When Sr2LuNbO6 (space group C2/m, No. 12) is calculated with DFT (r2SCAN), the enthalpy of formation is -3.44 eV atom⁻¹.

When La2CoPtO6 (monoclinic double perovskite, P21/c) is measured, the ordered moment is 2.8 μB (for Co, 12 K, neutron powder diffraction). When La2CoPtO6 (space group P21/c) (spins alternating (001) planes) is calculated with DFT-PBEsol, the maximum spin magnetic moment on a single atom is 2.370 μ_B and the relative energy (reference: run with ferromagnetic initial moments) is 8.08 meV per Co atom.

We ran mBEEF on CaWSe4 (space group P2/c) (remark: doubtful: the gap is so narrow that the bands may be inverted) and found that its CBM effective mass is 1.45 m₀.

When Sr2TiRuO6 (space group P4/mmm, No. 123) (P4/mmm configuration, 33% heteroatomic pairs) is calculated with DFT (r2SCAN), the density is 5.831 g/cm^3 and the mean NN distance is 2.105 Å.

We ran DFT (r2SCAN) on SbBSe (space group R-3m, No. 166) and found that its N(E) within ~0.2 eV of E_F is 0.124 states/eV per atom.

When Cr8InGa (space group P4/m, No. 83) is calculated with DFT (r2SCAN), the calculated E_gap is 0.00 eV.

We ran vdW-DF-C09 on LaCdAg3Si2 (space group Amm2, No. 38) (in the unit cell of LaCuAg3Si2) (remark: doubtful: the k-mesh, or the interpolation on it, may be too coarse) and found that its N(E) within ~0.2 eV of E_F is 0.311 states/eV per atom.

When B3Al5Sb7As (space group R3m) is calculated with DFT (r2SCAN), the calculated E_gap is 0.00 eV.

We ran DFT (r2SCAN) on Pd8SeS (space group P-4, No. 81) (+1.6% strain applied along the [100] axis) and found that its length of lattice vector c is 5.616 Å, its density is 10.33 g/cm^3, its mean NN distance is 2.413 Å, its minimum first-shell coordination distance d_min of Se is 2.460 Å, its maximum first-shell Se–neighbour separation r_max is 2.540 Å and its ⟨ε_⊥⟩ is -0.575 %.

When SnGe (space group C2/m, No. 12) ((001)-plane biaxial strain: -1.6%) is calculated with vdW-DF2, the N(E) within ~0.2 eV of E_F is 0.034 states/eV per atom.

We ran r2SCAN+D3(BJ) on C4H6I2N2Zn (space group Cmcm) (at 1 GPa) and found that its calculated E_gap is 4.11 eV.

We ran r2SCAN+rVV10 on MoSe2 (space group C2/m) (at 1.5 GPa) and found that its maximum first-shell Se–neighbour separation r_max is 2.629 Å and its change in cell volume is -3.935 %.